VPbO2 (vanadium lead oxide) (R-3m, no. 166), under uniaxial strain of -1% in the [11-20] direction by r²SCAN (remark: doubtful: the cells may be in different spin or electronic states, so their differences needn't come from the stated change; without LO-TO splitting) → highest zone-center phonon 522 cm⁻¹
In2Al5As4Bi3 (R3m) by r²SCAN → density 5.424 g/cm³, mean distance to the nearest neighbour 2.565 Å, lattice constant a 4.295 Å, lattice constant c 74.23 Å, mean distance from the Bi site to its 4 nearest neighbours 2.753 Å
NbCrN (niobium chromium nitride) (P4/nmm, no. 129), under uniaxial strain of +1% in the [001] direction by LDA → volume 10.8 Å³ per atom; vs lab value: unstrained NbCrN (P4/nmm): volume 11.36 Å³/atom (diffraction)
ordered Al0.5In0.5SiS3 (Cm, no. 8) by rVV10 (remark: without LO-TO splitting) → highest zone-center phonon 556 cm⁻¹